Calculated properties

Experimentally, Sn4Pt (Ccce) has a band gap of 0 eV (orthorhombic Sn4Pt type, metallic, no gap). HSE12s gives Sn4Pt [Ccce] a computed E_g of 0.00 eV.
r2SCAN+rVV10 predicts that W2TaSe4Te2 [P3m1] has a computed E_g of 0.00 eV.
r2SCAN0 gives Cu2ZnSnS4 [I-4] (at 16 GPa) a computed E_g of 2.80 eV.
Experiment gives unstrained GeSe2 (amorphous) an optical gap of 2.18 eV (298 K, Tauc gap). GW (G0W0 from HSE06) predicts that GeSe2 [I-42d] (+0.8% biaxial strain in the (001) plane) has a computed E_g of 3.33 eV.